First-principles data

| Crystal | Space group | Case | Functional | Remark | Result | lab value |
|---|---|---|---|---|---|---|
| S3Sc3Se3Y | R3 | - | PBE0 | - | calculated smallest direct gap 3.340 eV | - |
| Pd6Cd | R-3 | on the lattice of Pd6In | GGA-PBEsol | - | calculated energy band gap 0.00 eV | - |
| C2N2S2Se | Pnma | - | r2SCAN+D3(BJ)-ATM | - | cell volume per atom 19.4 Å^3/atom | volume 20.37 Å³/atom (diffraction) |
| LuF3 | Pm-3m | +2.4% uniaxial strain along [001], other dimensions held | MACE-MPA-0 (machine-learned potential) | - | strain-induced change in total energy 6.528 meV atom⁻¹; uniaxial tensile stress (negative in compression) 4.389 GPa | - |
| RbScTe2 | R-3m | - | PET-OMat-S (machine-learned potential) | - | cell volume per atom 34.8 Å^3/atom | - |
| Ga2Se2Te | R3m | - | GGA-PBEsol | - | electronic DOS in a window of about ±0.2 eV centered on the Fermi energy 0.288 states/eV per atom | - |
| S3TeTi2 | P3m1 | - | rVV10 | - | bulk modulus 39 GPa | - |
| BrI5Ti2 | Cm | - | r²SCAN | doubtful | directionally averaged hole effective mass (harmonic mean) 4.295 m_0 | - |
| AsCu3S4 | Pmn21 | - | r²SCAN | - | length of lattice vector a 7.374 angstrom; b-axis lattice constant 6.404 angstrom; lattice constant c 6.125 angstrom; calculated density 4.522 g/cm^3; mean nearest-neighbour distance 2.254 angstrom | a = 7.413, b = 6.44, c = 6.158 Å (diffraction, on the paper's own axes), density 4.45 g/cm³ (enargite) |
| germanium carbide | P63/mmc | uniaxial [0001] strain of -2.4% | vdW-DF2 | - | calculated smallest direct gap 0.539 eV | - |
| weberite-type La3NbO7 | Pnma | - | MACE-MPA-0 (machine-learned potential) | - | formation energy from the elements -3.46 eV/atom | - |
| Cs2I3Br | C2/m | - | GGA-PBEsol | - | cell volume per atom 50.7 Å^3/atom | - |